First-principles data

With r2SCAN, we obtain for RuSbS (space group P21/c) a B_0 of 143 GPa.

Calculations on Al7AsP4Sb2 (space group P1) with AM05 (remark: doubtful: it includes the strain energy of another functional's geometry) yield a ΔE_f of -0.4 eV per atom.

Calculations on AlNaSSe3Zn2 (space group Cm) with r2SCAN+D4 yield a theoretical band gap of 2.3 eV.

Calculations on N2SeZr2 (space group P-3m1) with r2SCAN+rVV10 (remark: doubtful: it includes the strain energy of another functional's geometry) yield a ΔE_f of -2.0 eV per atom.

Calculations on GeRh2 (space group P-62m) with r2SCAN yield a mean atomic volume of 14 Å³/atom. In the lab, GeRh2 (Pnma) shows a volume of 13.73 Å³/atom (diffraction).

Calculations on InGa3As2SbP (space group Pm) with SG4 yield an arithmetic mean of the Voigt and Reuss shear moduli of 33.31 GPa, an E_Hill of 84.88 GPa, a highest phonon frequency at q = 0 for the cell used in the calculation of 318.1 cm⁻¹, a mixing energy relative to InGa3As2Sb2 and InGa3As2P2 in the Amm2 structure of 24.22 meV/atom, a polycrystalline Poisson's ratio ν (Hill average) of 0.274 and a hardness (Vickers, empirical estimate) of 5.029 GPa.

Calculations on Ga2HfTiZr8 (space group I4/mmm) with r2SCAN yield a DOS near E_F (about ±0.4 eV) of 1.125 states/eV per atom, a highest phonon frequency at q = 0 for the cell used in the calculation of 218.0 cm⁻¹ and a mixing energy relative to Zr4TiGa and Zr4HfGa in the P4/mmm structure of 2.128 meV/atom.

Calculations on Au2CaMgSi (space group I-4m2) with PBEsol yield a ΔE_f of -0.5 eV per atom.